DFT results

formula  symmetry  system  experiment  theory  remark  result
BaTiAs2  #194  lattice fixed to that of BaHfAs2  -  DFT (PBEsol)  -  DOS near EF (about ±0.2 eV) 0.315 states/eV per atom
MgAu5Zn2  #139  -  -  WC  -  DOS near EF (about ±0.2 eV) 0.231 states/eV per atom
ZrIr2Au  #123  -  -  DFT (PBEsol)  -  DOS near EF (about ±0.2 eV) 0.738 states/eV per atom; average Fermi velocity 3.443 10⁵ m/s; GH 123.8 GPa; VRH-averaged elastic modulus E 319.8 GPa; single-crystal elastic constant C11 377.9 GPa; single-crystal elastic constant C12 185.2 GPa
Nb7Cr  #139  -  -  DFT (PBEsol)  -  DOS near EF (about ±0.2 eV) 1.316 states/eV per atom
Au3Cu2  P-3m1  +2.4% uniaxial strain along [11-20]  -  BEEF-vdW  -  DOS near EF (about ±0.2 eV) 0.320 states/eV per atom; uniaxial normal stress (compression negative) 0.280 GPa
Ta3MnFe2  P4/mmm  -  -  AM05  doubtful  DOS near EF (about ±0.2 eV) 0.654 states/eV per atom; maximum site-projected spin moment 1.018 μB
ZrTiSe2Te2  P3m1  at 1.5 GPa  -  rev-vdW-DF2  -  DOS near EF (about ±0.2 eV) 0.377 states/eV per atom
Y3MnAl3Sn2  #189  -  -  DFT (PBEsol)  -  DOS near EF (about ±0.2 eV) 0.642 states/eV per atom; degree of spin polarisation around EF -61.14 %; maximum site-projected spin moment 2.007 μB
Ir5CuAl4  #123  -  -  DFT (PBEsol)  -  DOS near EF (about ±0.2 eV) 0.288 states/eV per atom
MgGa2Te4  #97  P = 4 GPa  -  MS2  -  DOS near EF (about ±0.2 eV) 0.075 states/eV per atom
CaRh3Ge2  #191  -  -  MS1  doubtful  DOS near EF (about ±0.2 eV) 0.304 states/eV per atom
Ga5N2Sb3  Cm  -  -  r2SCAN meta-GGA  -  DOS near EF (about ±0.2 eV) 0.102 states/eV per atom
Gd2B3C2  #65  -  -  HSE06 hybrid DFT  -  DOS near EF (about ±0.2 eV) 0.216 states/eV per atom; degree of spin polarisation around EF 13.36 %; maximum site-projected spin moment 7.058 μB
ZrCr4Co  #123  -  -  r2SCAN+rVV10  doubtful: the run may have ended in a false, metastable or unconverged electronic or spin state  DOS near EF (about ±0.2 eV) 1.013 states/eV per atom; degree of spin polarisation around EF -36.66 %; maximum site-projected spin moment 2.788 μB
Sr2ZrAu3Sb4  #115  -  -  r2SCAN meta-GGA  -  DOS near EF (about ±0.2 eV) 0.451 states/eV per atom
Sc4Ni3In  #166  lattice fixed to that of Sc4Pd3In  -  r2SCAN+rVV10  -  DOS near EF (about ±0.2 eV) 0.650 states/eV per atom
Sr2MnMoO6  #87  -  Sr2MnMoO6 (P21/c): ordered moment 4.17 μB (for Mn, 1.8 K, neutron powder diffraction)  DFT (PBEsol)  doubtful  DOS near EF (about ±0.2 eV) 0.318 states/eV per atom; degree of spin polarisation around EF -33.93 %; maximum site-projected spin moment 2.368 μB
ZrCoCu4  F-43m  -  -  MS1  -  DOS near EF (about ±0.2 eV) 0.581 states/eV per atom; degree of spin polarisation around EF -22.28 %; maximum site-projected spin moment 1.726 μB
ScPt5As  #123  lattice fixed to that of ScPt5P  -  DFT-LDA  -  DOS near EF (about ±0.2 eV) 0.218 states/eV per atom
Ba4Pd  #221  lattice fixed to that of Ba4Ni  -  r2SCAN+rVV10  -  DOS near EF (about ±0.2 eV) 0.788 states/eV per atom
CuNiO2  #98  under biaxial strain of +2% in the (100) plane  -  DFT-LDA  -  DOS near EF (about ±0.2 eV) 0.686 states/eV per atom
Ta4SiC2P  #187  -  -  DFT-LDA  -  DOS near EF (about ±0.2 eV) 0.270 states/eV per atom
NbAu6Zn  P4/mmm  -  -  DFT-LDA  -  DOS near EF (about ±0.2 eV) 0.470 states/eV per atom
Nb3In  Pm-3n  +1% biaxial strain in the (001) plane  -  MS0  -  DOS near EF (about ±0.2 eV) 1.448 states/eV per atom; E_strained − E_unstrained 2.738 meV/atom; direction-averaged in-plane stress σip (positive for tension) 2.549 GPa
Zn3Al4Ga  #166  shear strain of +2.4% between the [1-100] and [11-20] directions  -  DFT-LDA  -  DOS near EF (about ±0.2 eV) 0.345 states/eV per atom
Cr2PdTe6  #162  -  -  WC  -  DOS near EF (about ±0.2 eV) 0.425 states/eV per atom; degree of spin polarisation around EF 35.54 %; maximum site-projected spin moment 2.491 μB; spin-orbit-induced magnetic anisotropy energy (positive for an easy axis) 0.037 meV/atom; magnetocrystalline anisotropy energy per unit volume (positive values favor an easy axis) 0.242 MJ/m³; μ_orb of the most magnetic element -0.002 μB
Ca2PdCuP2  #187  ε_biax = +2% in the (0001) plane, all other strains zero  -  DFT (PBEsol)  -  DOS near EF (about ±0.2 eV) 0.293 states/eV per atom; E_strained − E_unstrained 12.01 meV/atom; direction-averaged in-plane stress σip (positive for tension) 5.004 GPa
CrRh4NiAl2  P4/mmm  on the lattice of CrRh4NiGa2  -  DFT (PBEsol)  doubtful  DOS near EF (about ±0.2 eV) 1.313 states/eV per atom; degree of spin polarisation around EF 17.56 %
Nb3RuMo4  P4/mmm  -  -  HSE06 hybrid DFT  -  DOS near EF (about ±0.2 eV) 0.668 states/eV per atom; GH 78.95 GPa; VRH-averaged elastic modulus E 214.4 GPa; single-crystal elastic constant C11 381.2 GPa; single-crystal elastic constant C12 206.4 GPa; single-crystal elastic constant C13 169.7 GPa
Hf4TiMo  Amm2  at 8 GPa  -  r2SCAN+SOC  -  DOS near EF (about ±0.2 eV) 1.061 states/eV per atom
Cd2PbSiAs4  #121  -  -  DFT-LDA  -  DOS near EF (about ±0.2 eV) 0.217 states/eV per atom
Mo2ZnC  R-3m  -  -  r2SCAN meta-GGA  -  DOS near EF (about ±0.2 eV) 0.681 states/eV per atom; average Fermi velocity 3.912 10⁵ m/s